FrRb2TaO4 [I-42m] (on the lattice of FrK2TaO4) was studied in HISS, where its calculated minimum vertical band gap equals 5.827 eV.
In experiments on In0.5Al0.5P (zincblende random alloy, F-43m), the smallest direct gap is 2.6 eV (film, low-temperature optical absorption). InAlP2 [R3m] (+2% biaxial strain in the (11-20) plane) was studied in GW (G0W0@HSE06), where its calculated minimum vertical band gap equals 2.113 eV.
Within TASK, OsRuFe2P8 [C2/m] (+2% uniaxial strain along [001]) is found to have a calculated minimum vertical band gap of 0.695 eV.
As measured, H2 (solid, P63/mmc) at ambient pressure has a band gap of 15.0 eV (solid molecular hydrogen). H [Pa-3] (at 1 GPa) was studied in HSE06+D3, where its calculated minimum vertical band gap equals 11.41 eV.
H5NCl2 [Imm2] was studied in rVV10, where its calculated minimum vertical band gap equals 5.128 eV.
CsZn4P3 [R-3m] was studied in PBEsol+U, where its calculated minimum vertical band gap equals 0.718 eV.
Within HSE06, BeCd2Se3 [Cc] is found to have a calculated minimum vertical band gap of 2.265 eV.
Experimentally, unstrained MgTe (F-43m) has a band gap of 3.6 eV. Within HSE06, B1 MgTe (+1.5% biaxial strain in the (111) plane) is found to have a calculated minimum vertical band gap of 2.714 eV.
SnLa2TiO6 [P21/c] was studied in PBEsol, where its calculated minimum vertical band gap equals 1.036 eV.
CdZn3Se3Te [Pmm2] (+2.4% uniaxial strain along [010], other dimensions held) was studied in HISS+SOC, where its calculated minimum vertical band gap equals 1.868 eV, its total energy per atom referenced to zero strain equals 4.474 meV per atom and its σ_uniaxial (tensile > 0) equals 2.296 GPa.
LaSeO [I4/mmm] (on the lattice of LaSO) was studied in HSE06, where its calculated minimum vertical band gap equals 2.390 eV.
Within DD-r2SCANH, Be6S5O [P31m] (+1.6% biaxial strain in the (0001) plane, other dimensions held) is found to have a calculated minimum vertical band gap of 5.666 eV.